{"formula": "AlB2-type VB2", "case": "Hf_{V}, 1 of 8 replaced", "xc": "DFT (r2SCAN)", "substitutional energy [eV]": 0.00}
{"formula": "Nb4WC2N3", "sg": "#156", "xc": "r²SCAN+SOC", "E_form [eV atom⁻¹]": -0.74}
{"formula": "Sc8As4S3", "sg": "#12", "xc": "rSCAN", "remark": "doubtful: it includes the strain energy of another functional's geometry", "E_form [eV atom⁻¹]": -1.70}
{"formula": "V4N5", "sg": "I4/m", "xc": "AM05", "remark": "doubtful: it includes the strain energy of another functional's geometry", "E_form [eV atom⁻¹]": -1.28}
{"formula": "tetradymite-type Sb2SeTe2", "case": "Fe_{Sb}, 1 of 14 replaced", "xc": "DFT (r2SCAN)", "remark": "doubtful: it includes the strain energy of another functional's geometry", "substitutional energy [eV]": 0.40}
{"formula": "FeAlGe", "sg": "#107", "case": "neutral Ge_{Fe}, 27-atom supercell", "xc": "PBEsol+DMFT", "long-time d-shell moment in the paramagnet (maximum over sites) [Bohr magnetons]": 0.845, "largest equal-time local magnetic moment of any d shell [Bohr magnetons]": 1.800}
{"formula": "NiS2 (100) surface", "sg": "#58", "case": "13.6-Å-thick slab", "xc": "PBEsol+DMFT", "long-time d-shell moment in the paramagnet (maximum over sites) [Bohr magnetons]": 0.454, "largest equal-time local magnetic moment of any d shell [Bohr magnetons]": 1.120, "effective mass enhancement": 1.750}
{"formula": "In2Te", "sg": "#164", "case": "neutral In_{i}, 54-atom supercell", "xc": "DFT (r2SCAN)", "remark": "doubtful", "near-Fermi-level density of states (DOS, window half-width ≈ 0.4 eV) [states/eV per atom]": 0.292}
{"formula": "Ag2HgSiSe3Te", "sg": "#8", "case": "Br_{Se} (site 2 of 2), 1 of 12 replaced", "xc": "DFT (r2SCAN)", "lattice constant a [Å]": 8.622, "unit-cell parameter b [Å]": 8.855, "unit cell dimension c [Å]": 7.191, "relative change in mean atomic volume [%]": 2.891}
{"formula": "infinite-layer SrCuO2", "sg": "P4/mmm", "case": "Mo substituting for Sr, 1 in 8", "xc": "DFT (PBEsol)", "near-Fermi-level density of states (DOS, window half-width ≈ 0.4 eV) [states/eV per atom]": 0.202, "spin polarization P close to the Fermi level [%]": 19.41}
{"formula": "CrZrCN", "sg": "#160", "case": "neutral Va_{N}, 28-atom supercell", "xc": "PBEsol+DMFT", "remark": "not the ground state", "long-time d-shell moment in the paramagnet (maximum over sites) [Bohr magnetons]": 2.515, "largest equal-time local magnetic moment of any d shell [Bohr magnetons]": 2.902}
{"formula": "Nb6CP2", "sg": "#12", "case": "Ta_{Nb} (14-fold site), 1 of 18 replaced", "xc": "DFT (r2SCAN)", "near-Fermi-level density of states (DOS, window half-width ≈ 0.4 eV) [states/eV per atom]": 0.428}
{"formula": "Cd3Hg3Zn2Se8", "sg": "#35", "case": "P_{Se} (next to 2 Cd, 1 Hg and 1 Zn), 1 of 16 replaced", "xc": "hybrid DFT (HSE06)", "remark": "doubtful: it includes the strain energy of another functional's geometry", "substitutional energy [eV]": 2.36}
{"formula": "Al5As3Sb2", "sg": "R3m", "case": "(11-20) surface, 4.1 Å film", "xc": "DFT (r2SCAN)", "ionisation energy [eV]": 5.71}
{"formula": "NbRhAs2", "sg": "Pnma", "xc": "DFT (r2SCAN)", "lattice constant a [Å]": 5.704, "unit-cell parameter b [Å]": 3.560, "unit cell dimension c [Å]": 12.85}
{"formula": "K2LiGaAs2", "sg": "Cmce", "case": "(110) surface, 4.8 Å film", "xc": "DFT (r2SCAN)", "ionisation energy [eV]": 3.13}
{"formula": "Li2UN2", "sg": "#164", "xc": "hybrid DFT (HSE06)", "remark": "doubtful: it includes the strain energy of another functional's geometry", "E_form [eV atom⁻¹]": -1.12}
{"formula": "Fe2Pd2Ni3Pt3", "sg": "#1", "xc": "DFT (PBEsol)", "E_form [eV atom⁻¹]": -0.10}
{"formula": "NaCl-type InP", "case": "Pt_{In}, 1 of 16 replaced", "xc": "DFT (r2SCAN)", "lattice constant a [Å]": 5.469, "average of the 6 shortest interatomic distances from the doping site [Å]": 2.465, "relative change in mean atomic volume [%]": -1.240}
{"formula": "Ti2Si3C5", "sg": "#44", "case": "neutral Va_{C} (next to 4 Si), relative to the pure elements, supercell of 50 atoms", "xc": "r²SCAN+D3(BJ)-ATM", "formation energy E_f [eV]": 2.91}
{"formula": "ThS2", "sg": "#225", "case": "neutral Va_{S}, 48-atom supercell", "xc": "hybrid DFT (HSE06)", "computed width of the largest electronic gap close to EF [eV]": 2.642, "computed energy gap between occupied and unoccupied states [eV]": 0.560}
{"formula": "Zn7Al", "sg": "#12", "case": "neutral Va_{Al}, 32-atom supercell", "xc": "DFT (PBEsol)", "near-Fermi-level density of states (DOS, window half-width ≈ 0.4 eV) [states/eV per atom]": 0.316}
{"formula": "DyCd2", "sg": "P6/mmm", "case": "(11-20) surface, 9.9 Å film", "xc": "DFT (PBEsol)", "remark": "doubtful", "near-Fermi-level density of states (DOS, window half-width ≈ 0.2 eV) [states/eV per atom]": 2.685}
{"formula": "Cd7S2Te5", "sg": "#160", "xc": "hybrid DFT (HSE06)", "computed width of the largest electronic gap close to EF [eV]": 0.976, "computed energy gap between occupied and unoccupied states [eV]": 0.976}
{"formula": "BaPdNiO4", "sg": "#74", "case": "Sr_{Ba}, 1 of 4 replaced", "xc": "DFT (r2SCAN)", "net spin magnetisation per cell [Bohr magnetons]": 8, "largest atomic spin magnetic moment [Bohr magnetons]": 1.641}
{"formula": "ScPd2Cu (100) surface", "sg": "#139", "case": "6.0-Å-thick slab", "xc": "DFT (LDA)", "remark": "doubtful", "WF [eV]": 4.09}
{"formula": "SrCrF6 (11-20) surface", "sg": "#166", "case": "7.1-Å-thick slab", "xc": "hybrid DFT (HSE06)", "largest atomic spin magnetic moment [Bohr magnetons]": 1.956}
{"formula": "β-MgMoO4", "sg": "#12", "case": "Ru_{Mg} (site 1 of 2), 1 of 4 replaced", "xc": "DFT (r2SCAN)", "computed width of the largest electronic gap close to EF [eV]": 2.118, "computed energy gap between occupied and unoccupied states [eV]": 1.317, "observed": "undoped MgMoO4 (C2/m): band gap 4.97 eV (single crystal, optical absorption edge)"}
{"formula": "La3In4Ge", "sg": "#140", "case": "Sn_{In}, 1 of 16 replaced", "xc": "optB88-vdW", "remark": "doubtful: the cells may differ in a second way, such as a distortion that only some of them made, so their differences needn't come from the stated change", "near-Fermi-level density of states (DOS, window half-width ≈ 0.4 eV) [states/eV per atom]": 0.645}
{"formula": "Y2IrRh", "sg": "#123", "case": "neutral Y_{Ir}, 32-atom supercell", "xc": "DFT (r2SCAN)", "average displacement of first-nearest-neighbor atoms away from the defect site [Å]": 0.038, "displacement d_max of the most displaced host atom [Å]": 0.162}
{"formula": "In6GaSb7", "sg": "#12", "xc": "DFT (r2SCAN)", "lattice constant a [Å]": 13.99, "unit-cell parameter b [Å]": 4.278, "unit cell dimension c [Å]": 12.94}
{"formula": "hexagonal YGaO3", "sg": "#185", "case": "Fe_{Ga}, 1 of 6 replaced", "xc": "DFT (r2SCAN)", "net spin magnetisation per cell [Bohr magnetons]": 5, "largest atomic spin magnetic moment [Bohr magnetons]": 3.933}